Simulation summary

Compound & Symmetry & System & measured & Method & Remark & Result \\
\hline
Zn5Pd2 & - & (100) thin film, roughly 13 Å in thickness, outermost Zn sites occupied by Hg & - & LDA & - & mean density of states in a window of roughly ±0.2 eV centred on EF 0.332 states/eV per atom \\
Sc2TeSe & R-3m & (10-10) surface, 11.4 Å film & - & PBEsol & - & mean density of states in a window of roughly ±0.2 eV centred on EF 0.740 states/eV per atom \\
trigonal BeBaPH (11-20) surface & P3m1, #156 & t_film = 6.0 Å & - & PBEsol & - & E_vac − E_VBM 3.72 eV \\
monoclinic In5Zn2Zr3Hf & Pm, #6 & - & - & rVV10 & doubtful: it includes the strain energy of another functional's geometry & E_f -0.21 eV/atom \\
MnFe3 & I4/mmm & (100) surface, 6.9 Å film & - & r2SCAN & - & computed bandgap 0.00 eV \\
monoclinic Zn2Hg2STe3 (010) surface & Cm, #8 & t_film = 4.3 Å & - & HSE06 & - & conduction band minimum below the vacuum level 3.22 eV \\
gamma′-AlPt3 & - & - & AlPt3 (P4/mbm): formation enthalpy = -280 kJ/mol (quoted from the de Boer 1988 and Pretorius 1991 compilations) & MS1 & doubtful: it includes the strain energy of another functional's geometry & E_f -0.80 eV/atom \\
monoclinic AuSc4SeS2 & P2/m, #10 & - & - & HISS & - & mean density of states in a window of roughly ±0.4 eV centred on EF 0.423 states/eV per atom \\
Pt7Cu & Fm-3m & Mg substituting for Cu, 1 in 4 & - & r2SCAN & doubtful & substitution energy -2.24 eV \\
tetragonal Zn5SSe2Te2 (100) surface & I-4m2, #119 & t_film = 4.1 Å & - & HISS+SOC & - & E_vac − E_VBM 5.91 eV \\
triclinic GaZnAgSe3 & P1, #1 & - & - & r2SCAN & - & compression modulus 60 GPa \\
tetragonal PdIr2Si2 & P4/mbm, #127 & - & - & SevenNet-0 (machine-learned potential) & - & E_f -0.61 eV/atom \\
NbRu3Co2Al4 & P4mm & neutral Ru vacancy (next to 8 Al, 1 Co and 5 Ru), 40-atom cell & - & r2SCAN & - & mean density of states in a window of roughly ±0.4 eV centred on EF 0.512 states/eV per atom \\
rhombohedral CrAuTe2 (10-10) surface & R-3m, #166 & t_film = 10.3 Å & - & HSE12s & - & computed bandgap 0.00 eV \\
tetragonal Cu3Ag (110) surface & P4/mmm, #123 & t_film = 11.4 Å & - & r2SCAN & - & work function 4.34 eV \\
orthorhombic Zn2MgSe2Te & Cmc2_1, #36 & - & - & r2SCAN & - & cell length a 4.177 Å; b 21.65 Å; length of lattice vector c 6.855 Å; D_calc 4.721 g/cm3; avg. NN distance rNN 2.512 Å; mean Zn–neighbor distance (4 nearest neighbors) 2.552 Å \\